[PET-MAD-S 1.6 (machine-learned potential)] MgZn3S3Te (P3m1): lowest optical phonon at the zone centre (negative if imaginary) = 42.26 cm⁻¹
[r2SCAN+D3(BJ)] ScPO4 (scandium phosphate) (P2_1/c): volume = 9.1 Å³ per atom [experiment: ScPO4 (I41/amd): volume 10.43 Å³/atom (diffraction)]
[r2SCAN+rVV10] scheelite-type calcium molybdate, [001] axis strained uniaxially by -1%: energy relative to the unstrained cell = 0.582 meV/atom, uniaxial stress, positive in tension = -1.196 GPa
[DFT-LDA] B1 magnesium selenide, [111] axis strained uniaxially by -1% (remark: without LO-TO splitting): top optical phonon = 206 cm⁻¹
[r2SCAN meta-GGA] AgMgKTe2 (I-4m2): density = 4.556 g/cm³, mean distance to the nearest neighbour = 3.044 Å, lattice constant a = 4.499 Å, lattice constant c = 15.36 Å, mean distance from the K site to its 8 nearest neighbours = 3.802 Å
[r2SCAN-L] AlCuRu2 (P4/mmm): energy of formation = -0.15 eV per atom
[DFT (PBEsol)] GaSc2Mg (Fm-3m): energy of formation = -0.37 eV per atom
[HISS] Au4Cr (I4/m) (remark: not the ground state): density of states within about 0.2 eV of the Fermi level = 0.256 states/eV per atom, spin polarisation near the Fermi level = 6.55 %, largest spin moment on one atom = 4.243 μB [experiment: ordered moment 3.2 μB (Au4X structure, for Cr, literature magnetic measurement)]
[r2SCAN meta-GGA] Ti2SiO (R3m): energy of formation = -1.48 eV per atom
[MEAM (force field)] FeNb5 (P4/mmm): shear modulus (Hill average) = 36.74 GPa, Young's modulus (Hill average) = 103.0 GPa, elastic constant C11 = 235.7 GPa, elastic constant C12 = 148.6 GPa, elastic constant C13 = 142.7 GPa, elastic constant C33 = 226.2 GPa
[DFT-LDA] Zr2RuIn (P4/mmm): density of states within about 0.2 eV of the Fermi level = 0.881 states/eV per atom, mean Fermi velocity = 2.728 10⁵ m/s
[r2SCAN+SOC] Mo2TaNbC4 (Pmmm): computed band gap = 0.00 eV
[DFT (PBEsol)] AgNi2Co3 (P4/mmm): density of states within about 0.2 eV of the Fermi level = 1.276 states/eV per atom, spin polarisation near the Fermi level = -77.72 %, shear modulus (Hill average) = 84.32 GPa, Young's modulus (Hill average) = 221.9 GPa, elastic constant C11 = 370.7 GPa, elastic constant C12 = 95.60 GPa
[SevenNet-0 (machine-learned potential)] CuGeF6 (P-1), ε_biax = -1.5% in the (001) plane: energy relative to the unstrained cell = 0.655 meV/atom, mean in-plane stress, positive in tension = -0.576 GPa
[rev-vdW-DF2] CuLaSb (P-6m2): energy of formation = -0.79 eV per atom
[HSE06 hybrid DFT] Rb2AuCuSe2 (C2/m), -1% uniaxial strain along [001]: computed band gap = 2.30 eV
[r2SCAN+rVV10] BaCrF6 (R-3m), at 8 GPa: spin polarisation near the Fermi level = 100 %, largest spin moment on one atom = 1.762 μB
[DFT-LDA] C5Si3 (Amm2): energy of formation = 0.76 eV per atom
[r2SCAN meta-GGA] MoSi4C5 (P3m1): energy of formation = -0.10 eV per atom
[r2SCAN+rVV10] NiMoTiHf (F-43m): volume = 15.5 Å³ per atom
[SevenNet-0+D3(BJ) (machine-learned potential)] ScZr2NbO8 (I-4): volume = 11.2 Å³ per atom
[r2SCAN meta-GGA] AlPt2Mg (I4/mmm): density of states within about 0.2 eV of the Fermi level = 0.234 states/eV per atom, mean Fermi velocity = 10.18 10⁵ m/s, Drude plasma energy (mean over directions) = 7.203 eV, Drude plasma energy (in the basal plane) = 5.788 eV, Drude plasma energy (along c) = 9.414 eV, resistivity times mean free path, ρλ (mean over directions) = 11.74 10⁻¹⁶ Ω m²
[r2SCAN meta-GGA] BiNbO4 (bismuth niobate) (I4_1/amd): volume = 15.7 Å³ per atom [experiment: BiNbO4 (P-1): volume 13.55 Å³/atom (diffraction)]
[OFR2] In3CdBa (I-4m2) (remark: doubtful: it includes the strain energy of another functional's geometry): energy of formation = -0.45 eV per atom